Calculations on zirconium tungsten carbide (ZrWC) [P3m1] with PET-OMat-S (machine-learned potential) yield an elastic stiffness coefficient c44 of 71.77 GPa, a ν (Hill average) of 0.307, a polycrystalline longitudinal sound velocity of 5.415 km/s, a polycrystalline transverse sound velocity of 2.859 km/s and a Debye temperature from elastic constants of 390.6 K. Calculations on wulfenite (PbMoO4) [I41/a] with PET-OMAD-S (machine-learned potential) yield an elastic stiffness coefficient c44 of 24.07 GPa, a maximum phonon frequency at Γ (simulation cell) of 849.1 cm^-1, a ν (Hill average) of 0.342, a polycrystalline longitudinal sound velocity of 3.867 km/s, a polycrystalline transverse sound velocity of 1.895 km/s and a Debye temperature from elastic constants of 258.6 K. When PbMoO4 (I41/a) is measured, the C44 is 26.4 GPa (experiment of Gabrielyan 1975), the Poisson's ratio is 0.348 (298 K, Hill average from single-crystal elastic constants, ultrasonic pulse), the longitudinal speed of sound is 3.66 km/s, the transverse speed of sound is 1.876 km/s (298 K, Hill average from single-crystal elastic constants, ultrasonic pulse) and the Debye temperature is 190 K (scheelite, from elastic constants).